compound & symmetry & system & functional & remark & result & measured \\
\hline
Sn$_{3}$SO$_{6}$ & Cmcm & - & rev-vdW-DF2 & - & density 4.725 g/cm³; mean distance to the nearest neighbour 1.856 Å; lattice constant a 10.09 Å; lattice constant b 11.80 Å; lattice constant c 5.716 Å; mean distance from the Sn site to its first shell of neighbours 2.256 Å & Sn3SO6 (orthorhombic): density = 4.48 g/cm³ \\
platinum phosphide (Pt$_{2}$P) & Fm$\bar{3}$m & - & DFT-PBEsol & - & lowest optical phonon at the zone centre (negative if imaginary) 125.8 cm⁻¹ & - \\
SnSi3O8 & C2 & - & SevenNet-0 (machine-learned potential) & - & bulk modulus 12 GPa & - \\
Zr$_{3}$SiO$_{8}$ & P$\bar{4}$3m & - & DFT-PBEsol & - & energy of formation -3.38 eV per atom & - \\
SnPt2S3Se3 & P3m1 & - & r²SCAN+D3(BJ) & - & mean electron mass 0.49 electron masses & - \\
SnSi4C5 & I-4m2 & - & DFT (LDA) & doubtful: it includes the strain energy of another functional's geometry & energy of formation 0.00 eV per atom & - \\
BaSrHf₂O₆ & P4/mmm & P4/mmm order with 67% unlike pairs & DFT-PBEsol & - & calculated band gap 3.60 eV & - \\
cadmium zinc sulfide (Cd$_{3}$ZnS$_{4}$) & P$\bar{4}$3m & +4.5% shear strain between [001] and [110] & DFT-PBEsol & doubtful & static permittivity 9.8 & - \\
Co$_{6}$ZrSiGe$_{5}$ & P6mm & -3% biaxial strain in the (0001) plane & MACE-MPA-0 (machine-learned potential) & - & energy relative to the unstrained cell 31.22 meV/atom; mean in-plane stress, positive in tension -13.71 GPa & - \\
ZnGeN$_{2}$ & P2$_{1}$/c & -1.5% biaxial strain in the (001) plane & DFT-PBEsol & - & volume 11.8 Å³ per atom & unstrained ZnGeN2 (Pna21): volume = 11.40 Å³/atom (diffraction) \\
strontium niobium titanium oxide (Sr$_{2}$NbTiO$_{6}$) & P4/mmm & +4.5% biaxial strain in the (100) plane, other dimensions held & PET-OMAD-S (machine-learned potential) & - & energy relative to the unstrained cell 59.73 meV/atom; mean in-plane stress, positive in tension 15.31 GPa & - \\
intermetallic AlW & P3m1 & - & DFT-PBEsol & - & energy of formation 0.14 eV per atom & - \\